The (103) face of Cu3Mn [P4/mmm] was studied in r²SCAN, where its work function equals 4.52 eV.
V3Nb2Ge [P6_3/mmc] was studied in anisotropic Eliashberg theory in r2SCAN, where its superconducting temperature by anisotropic Eliashberg theory in r2SCAN equals 11.5 K.
Within r²SCAN, Ga2Mg2CaP4 [R-3m] is found to have a volume of 21.4 Å³/atom.
Within r²SCAN, the (101) surface of Fe8Co3Pt [I4/mmm] is found to have a work function of 4.33 eV.
The (10-11) face of Cu2Ba [P6/mmm] was studied in r2SCAN+rVV10, where its work function equals 2.69 eV.
Cd2AuInTe4 [Pmn21] was studied in r2SCAN+rVV10, where its net magnetic moment equals 0.00 μB/atom.
The (120) face of GaCu3S4 [P222_1] was studied in r²SCAN, where its work function equals 5.82 eV.
Within DD-r2SCANH with spin-orbit coupling, ordered Sn0.5Si0.5Se2 [I-42m] is found to have a calculated band gap of 1.37 eV.
Within r²SCAN, Cu3CsS2 [P-3m1] is found to have a bulk modulus of 19 GPa.
LiCu2Al4 [R-3m] was studied in r²SCAN, where its volume equals 14.3 Å³/atom.
Within r²SCAN, the (100) face of Co2MgS4 [Fd-3m] (spin-restricted) (remark: may be polar) is found to have a surface energy of 0.94 J/m2.
Within r²SCAN, WRu3 [P63/mmc] is found to have a volume of 14.0 Å³/atom.
Within HSE06, ordered Ga0.75Al0.25N [Cm] is found to have a volume of 11.1 Å³/atom.
CoScB2O6 [R-3] was studied in HSE06, where its calculated least direct gap equals 4.28 eV.
Within r²SCAN, VAlO4 [P-1] is found to have a volume of 9.2 Å³/atom.
The (01-12) face of Mg2GeTa2O9 [R3c] was studied in r²SCAN, where its surface energy equals 1.44 J/m2.
Within HSE06, Bi4O4I3Cl [Amm2] is found to have a calculated band gap of 2.33 eV. In experiments on Bi4O4I3Cl (alloy, P4/nmm), the band gap is 1.81 eV (optical absorption edge).
The (100) surface of Sr4Ga10Ge13 [I-43m] was studied in r²SCAN, where its work function equals 3.60 eV.
Within HSE06, on the structure from r2SCAN, KAsP2O7 [C2/c] is found to have an electronic permittivity in HSE06 of 2.59.
Ba15SrBi8Al8O48 [F-43m] was studied in r2SCANh, where its net magnetic moment equals 0.00 μB/atom.
Within r2SCAN+U, V3Mg2Pb2TlO12 [I4_1/acd] is found to have a density of 6.20 g/cm³ and an energy above competing phases of 9 meV/atom.
Within r2SCANh, VCu2CsTe4 [Ama2] is found to have a formation energy of -0.60 eV/atom.
Within r²SCAN, MgTiON [P4/mmm] is found to have a bulk modulus of 213 GPa.
Within HSE06, MoGeSi [P3212] is found to have a calculated least direct gap of 0.95 eV.
Within r²SCAN, Be4Pd [I4/m] is found to have a shear modulus of 100 GPa and a Young's modulus of 245 GPa.
Re2CrCa2O12 [C2/c] was studied in DD-r2SCANH with spin-orbit coupling, where its excess of the least direct gap over the band gap by DD-r2SCANH equals 0.00 eV.
Within r²SCAN, TmTa5B12 [Pmmm] is found to have a density of 11.82 g/cm³ and a states at Fermi level of 0.24 per eV per atom.
SnY [Cmcm] was studied in r²SCAN, where its formation energy equals -0.85 eV/atom.
Within r2SCAN+rVV10, Ba4Bi2O [I4mm] is found to have a volume of 37.1 Å³/atom.
Within r²SCAN, Mo4Nb5Hf [R-3m] is found to have a calculated band gap of 0.00 eV.
Within Boltzmann equation in r2SCAN+rVV10, Be3SiAs2Te2 [Pmma] is found to have a share of the lattice thermal conductivity that is tunnelling between modes at 300 K by the Boltzmann equation in r2SCAN of 0.36 %, a ratio of the best direction's lattice thermal conductivity to the worst's at 300 K by the Boltzmann equation in r2SCAN of 2.86, a lattice thermal conductivity in its worst direction at 300 K by the Boltzmann equation in r2SCAN of 24.59 W/(m K), a mean width of the phonons, as a share of their frequency, at 300 K by the Boltzmann equation in r2SCAN of 0.23 % and a mean lattice thermal conductivity in r2SCAN with dispersion forces at 300 K of 52.9 W/(m K).
VBiO4 [P2_1/c] was studied in r²SCAN, where its calculated band gap equals 2.68 eV.